DFT results

PBEsol predicts that IrCo2Pt (space group I-4m2) (+0.5% biaxial strain in the (100) plane) has a V/N of 12.6 A^3/atom.

PBE predicts that MnZnS2 (space group Cm) (+0.5% biaxial strain in the (001) plane) has a V/N of 20.7 A^3/atom.

MACE-MPA-0 (machine-learned potential) predicts that TiSiC2 (space group P3m1) (+2% biaxial strain in the (0001) plane) has a V/N of 12.1 A^3/atom.

PBE gives ordered Cd0.875Hg0.125Se (space group P3m1) a ΔHf of -0.61 eV per atom.

EAM (force field) gives CoAl3 (space group Pm-3m) (+2.4% uniaxial strain along [111], other dimensions held) (remark: without LO-TO splitting) a highest-frequency Γ mode without LO–TO splitting of 373 cm⁻¹.

HSEsol predicts that an ultrathin sheet of ordered Sn0.5Ge0.5Se2 has an ionization potential of 6.30 eV.

PBE predicts that LiAlW2O8 (space group P2) has a ΔHf of -2.35 eV per atom.

PBE predicts that Ni4AuCuSn2 (space group R-3m) has a density of 10.70 g/cc, a ⟨dNN⟩ of 2.576 Å, a unit-cell edge length a of 4.303 Å, a c of 21.27 Å and an average Au-site bond length (14 nearest neighbors) of 2.851 Å.

MACE-MPA-0 (machine-learned potential) predicts that Co5Ag6Cu (space group P3m1) has a C44 of 28.08 GPa, a Hill-averaged Poisson ratio of 0.342, a vL (polycrystal) of 4.232 km s⁻¹, a vt (polycrystal) of 2.072 km s⁻¹ and a θD^el of 282.1 K.

r2SCAN gives Mn2BiBr (space group P3m1) a calculated direct band gap of 0.760 eV.

PBE+U predicts that SrAsFeMnO6 (space group R3) (remark: not the ground state) has a magnetic moment per atom of 0.80 Bohr magnetons per atom.

HSE06 gives rutile SnO2 (space group P42/mnm) (+1.6% uniaxial strain along [001], other dimensions held) a calculated bandgap of 2.59 eV. Measurements on unstrained SnO2 (rutile, P42/mnm) find a band gap of 3.8 eV (powder, UV-vis-NIR diffuse reflectance).

PBE predicts that EuPbTe2 (space group R-3m) (+1.6% uniaxial strain along [0001], other dimensions held) has a ⟨dNN⟩ of 3.303 Å, a minimum first-shell distance around Pb of 3.318 Å and a longest Pb–X distance (X = first-shell neighbor) of 3.318 Å.

r2SCAN gives ordered W0.5Mo0.5N (space group P3m1) a mean density of states in a window of roughly ±0.2 eV centred on EF of 0.321 states/eV per atom.

PBE gives Nb2W2SSe7 (space group Pm) (-1% biaxial strain in the (001) plane) a calculated bandgap of 0.00 eV.

PBEsol gives Sn3GeSi8 (space group Cm) (+2% uniaxial strain along [010]) an E_strain of 3.572 meV/atom and a uniaxial stress σ (positive in tension) of 2.365 GPa.

MACE-MPA-0+D3(BJ) (machine-learned potential) gives GaAl2B2As5 (space group Imm2) a θD^el of 365.6 K.

PBE predicts that Na4TeO5 (space group P-1) (-2.4% biaxial strain in the (100) plane) has a longest Na–X distance (X = first-shell neighbor) of 2.688 Å and a strain perpendicular to the (100) plane of 1.112 %.

LDA predicts that VSi (space group Cmmm) has a lowest zone-centre optic mode frequency (negative when imaginary) of -60.02 cm⁻¹.

r2SCAN predicts that SbNbO4 (space group P-1) has a ΔHf of -2.26 eV per atom.

r2SCAN predicts that AgCuAl2 (space group R3m) (remark: doubtful) has an average electron speed at the Fermi level of 8.591 10⁵ m/s.

PW91 gives C15 ZrMn2 (space group Fd-3m) a mean density of states in a window of roughly ±0.2 eV centred on EF of 1.070 states/eV per atom, an electron spin polarization in an energy window around EF of 35.09 % and a maximum local spin moment of 0.796 μ_B.

r2SCAN predicts that Y2MnO4 (space group Cmce) has a maximum local spin moment of 4.430 μ_B.

LDA predicts that Ru2NiSi6 (space group Immm) has a ΔHf of -0.43 eV per atom.

PBE gives InGaPSb (space group P3m1) a polycrystalline shear modulus in the Voigt-Reuss-Hill approximation of 28.98 GPa, an E_Hill of 73.11 GPa, a C11 of 94.23 GPa, a C12 of 34.77 GPa, a C13 of 22.52 GPa and a C33 of 111.5 GPa.

PBEsol gives fcc gold a V/N of 17.0 A^3/atom. As measured, it has a volume of 16.96 Å³/atom (diffraction).

PBE predicts that GeSi5N8 (space group Pm) has a V/N of 10.9 A^3/atom.

PBE predicts that InBN2 (space group P-4m2) has a directionally averaged hole effective mass (harmonic mean) of 0.277 m_0, a polycrystalline shear modulus in the Voigt-Reuss-Hill approximation of 109.3 GPa, an E_Hill of 278.3 GPa, a C11 of 373.7 GPa and a C12 of 69.30 GPa.

HSE03 gives an ultrathin sheet of ZrSn3S7Se a calculated direct band gap of 1.208 eV.

r2SCAN gives lutetium niobate (space group P2/c) (-0.75% biaxial strain in the (001) plane) a V/N of 11.7 A^3/atom.

r²SCAN+rVV10 predicts that YSc3In3N7 (space group I4mm) (remark: doubtful: it includes the strain energy of another functional's geometry) has a ΔHf of -1.25 eV per atom.

LDA gives ordered TlCl0.8I0.2 (space group P4/mmm) (remark: doubtful: it includes the strain energy of another functional's geometry) a ΔHf of -0.86 eV per atom.